Simulation summary

Crystal	Symmetry	Case	measured	Functional	Remark	Result
stannous oxide (SnO)	-	2D sheet, +4.8% uniaxial strain along the shortest lattice vector, other dimensions fixed	-	DFT-PBE	without LO-TO splitting	highest zone-center phonon frequency 484 cm-1
ordered NaTa0.5Nb0.5O3	#146	-	-	HSE06@PBE	-	calculated smallest direct gap 4.568 eV
Pb3Si3N8	#174	-	-	LAK	doubtful	hole mass (harmonic mean over directions) 1.534 m_e
SbVBi2I2	P-6m2	-	-	MACE-MPA-0 (machine-learned potential)	doubtful: it includes the strain energy of another functional's geometry	formation energy 0.2 eV/atom
wurtzite cadmium telluride	-	initial space group Cmc21	CdTe (P63mc): band gap 1.47 eV (film, UV-Vis absorption)	DFT-PBE	-	calculated smallest direct gap 0.646 eV
ordered Hf0.75Zr0.25O2	#25	under uniaxial strain of -0.5% in the [001] direction	-	DFT-PBEsol	doubtful	hole mass (harmonic mean over directions) 1.116 m_e
MgZn2O3	P3m1	P3m1 order with 17% unlike pairs	MgZn2O3 (alloy, P63mc): band gap 3.99 eV (film, optical transmission)	DFT-r2SCAN	-	calculated band gap 1.7 eV
Fe2Co3Ni3	P-4m2	+4.5% shear strain between [110] and [001]	-	DFT-PBE	-	net magnetic moment 1.5 μB/atom
Ge2SiC	#156	-	-	rev-vdW-DF2	-	volume 17 Å³/atom
ordered Hf0.5Zr0.5TaSe4	#10	biaxially strained by +4.5% in the (001) plane, cell otherwise fixed	-	r2SCAN+D3(BJ)	-	mean distance to the nearest neighbour 2.643 Å; shortest distance from Zr to its first shell of neighbours 2.709 Å; longest distance from Zr to its first shell of neighbours 2.728 Å
Cu2ZnSnO4	#164	biaxially strained by +2.25% in the (0001) plane	-	DFT-PBEsol	-	lattice constant a 3.320 Å; lattice constant c 11.27 Å; density 5.793 g/cm³; mean distance to the nearest neighbour 1.886 Å; shortest distance from O to its first shell of neighbours 1.757 Å; longest distance from O to its first shell of neighbours 1.866 Å
Zr2N2ClBr	Pmm2	+1.6% biaxial strain in the (001) plane, other dimensions held	-	MACE-MPA-0+D3(BJ) (machine-learned potential)	-	energy relative to the unstrained cell 6.466 meV/atom; mean in-plane stress, positive in tension 3.029 GPa
Dy2Fe2AlGe4	#64	-	-	DFT-PBE	-	lattice constant a 5.525 Å; lattice constant b 15.11 Å; lattice constant c 7.490 Å
ordered Hf0.5Ti0.5O2	#119	biaxially strained by +2% in the (001) plane	Hf0.5Ti0.5O2 (orthorhombic, Pbcn): optical gap 3.42 eV (film, annealed, indirect allowed transition, XPS Hf:Ti 0.38:0.62, optical absorption)	WC	-	calculated band gap 2.1 eV
cadmium pyrotantalate (Cd2Ta2O7)	#227	-	-	DFT-PBE	doubtful: it includes the strain energy of another functional's geometry	formation energy -2.2 eV/atom
Zn3HgTe4	P63mc	-	-	MACE-MPA-0 (machine-learned potential)	-	bulk modulus 43 GPa